DFT results

1. InGaSSe [R3m]: PET-OMat-S+D3(BJ) (machine-learned potential) formation enthalpy -0.6 eV per atom
2. HfN₅Nb₂TaZr [No. 44]: SevenNet-0 (machine-learned potential) formation enthalpy -1.3 eV per atom
3. AgP₂Se₆V [No. 5], sheet, layer count 1: MACE-MPA-0 (machine-learned potential) (remark: doubtful: it includes the strain energy of another functional's geometry) formation enthalpy -0.3 eV per atom
4. AgSn₂ [No. 225]: optB86b-vdW (remark: doubtful: it includes the strain energy of another functional's geometry) formation enthalpy 0.0 eV per atom
5. CaZn2Sb2 [P-3m1]: DFT-PBE formation enthalpy -0.4 eV per atom
6. Na4SiGeO6 [Cm]: SevenNet-l3i5 (machine-learned potential) formation enthalpy -2.1 eV per atom
7. C₂SiTa [No. 156]: DFT-PBE formation enthalpy 0.1 eV per atom
8. Al₂As₂Ga₃PSb₂ [No. 8]: DFT-PBEsol formation enthalpy -0.3 eV per atom
9. Cs₂HfS₃ [No. 11]: PET-MAD-S 1.6 (machine-learned potential) formation enthalpy -1.7 eV per atom
10. MoSe₈TaW₂, sheet: DFT-PBE formation enthalpy -0.6 eV per atom
11. GeSb₂Te₄ (GST124) [No. 160]: DFT (r2SCAN) (remark: doubtful: it includes the strain energy of another functional's geometry) formation enthalpy -0.1 eV per atom [observed: GeSb2Te4 (phase not stated): formation enthalpy -92 kJ/mol]
12. In3PAsSb [P3m1]: PBE+D3(BJ) (remark: doubtful: it includes the strain energy of another functional's geometry) formation enthalpy -0.1 eV per atom
13. B₂CSe [No. 160], sheet, layer count 1: DFT (LDA) (remark: doubtful: it includes the strain energy of another functional's geometry) formation enthalpy 0.3 eV per atom
14. AlB₂Re₂ [No. 65]: PET-MAD-S 1.6 (machine-learned potential) formation enthalpy -0.3 eV per atom
15. hexagonal GaTe [P63/mmc], sheet, 1 layer: PBE+D3 (remark: doubtful: it includes the strain energy of another functional's geometry) formation enthalpy -0.3 eV per atom
16. BN [F-43m]: DFT (LDA) formation enthalpy -1.6 eV per atom [observed: formation enthalpy -266.9 kJ/mol, or -1.383 eV/atom (powder, 298.15 K, fluorine bomb calorimetry)]
17. Si₈TaTiZr₂ [No. 8]: DFT-PBE formation enthalpy -0.5 eV per atom
18. HfTeO5 [Pnma]: SevenNet-l3i5 (machine-learned potential) formation enthalpy -1.9 eV per atom
19. C₃NTi₈ [No. 21]: DFT-PBE (remark: doubtful: it includes the strain energy of another functional's geometry) formation enthalpy -0.8 eV per atom
20. TaWSi4 [Cmmm]: SevenNet-l3i5 (machine-learned potential) formation enthalpy -0.4 eV per atom
21. Sn2SSe3 [Cm], sheet, 1 layer: DFT (LDA) (remark: doubtful: it includes the strain energy of another functional's geometry) formation enthalpy -0.3 eV per atom
22. C₂N₂Ti₃V [No. 160]: revPBE (remark: doubtful: it includes the strain energy of another functional's geometry) formation enthalpy -1.1 eV per atom
23. Cu₃SSe₃Ta [No. 160]: DFT-PBEsol formation enthalpy -0.5 eV per atom
24. BrClCs₂ [No. 166]: LAK (remark: doubtful: it includes the strain energy of another functional's geometry) formation enthalpy -2.2 eV per atom
25. Mg4SO3 [Pm-3m]: PBE+D3(BJ) formation enthalpy -2.2 eV per atom
26. Zn4SO3 [P3m1]: DFT-PBE formation enthalpy -1.2 eV per atom
27. CdTe₂Zn [No. 156]: PET-OMAD-S+D3(BJ) (machine-learned potential) formation enthalpy -0.3 eV per atom
28. SnCN₂H₅I₃ [No. 38]: PET-MAD-S 1.6 (machine-learned potential) formation enthalpy -0.4 eV per atom
29. HfZrO₄ (HZO) [No. 12]: optB88-vdW formation enthalpy -3.8 eV per atom
30. Hf₃S₅Se [No. 8], sheet, layer count 1: vdW-DF-cx (remark: doubtful: it includes the strain energy of another functional's geometry) formation enthalpy -1.6 eV per atom
31. BiSbSe₃ [No. 160]: PBE+D3(BJ) formation enthalpy -0.3 eV per atom
32. TaNbO2S2 [Cm], sheet, 1 layer: DFT-PBE (remark: doubtful: it includes the strain energy of another functional's geometry) formation enthalpy -1.7 eV per atom